Simulation summary

Crystal, Symmetry, System, Method, Remark, Result, measured
tetragonal Ta3In, P4/mmm, -, PET-MAD-S 1.6 (machine-learned potential), -, mean atomic volume 18.7 Å3/atom, -
tetragonal Ta2Pd, I4/mmm, -, RPA@r2SCAN, -, formation enthalpy -0.23 eV/atom, -
orthorhombic Hg4SSe2Te, Pmm2, -, DFT-LDA, -, arithmetic mean of the Voigt and Reuss shear moduli 14.90 GPa; Young's modulus E in the Hill approximation 41.02 GPa; Poisson's ratio (Hill) 0.376; polycrystalline P-wave velocity 3.039 km s⁻¹; v_t (polycrystal) 1.353 km s⁻¹; Debye characteristic temperature from elastic data 148.7 K, -
orthorhombic Cu2GeS3, Imm2, on the lattice of Cu2GeSe3, HISS, doubtful, computed band gap 0.58 eV, unstrained Cu2GeS3 (Cc): band gap 1.59 eV (exciton photoluminescence)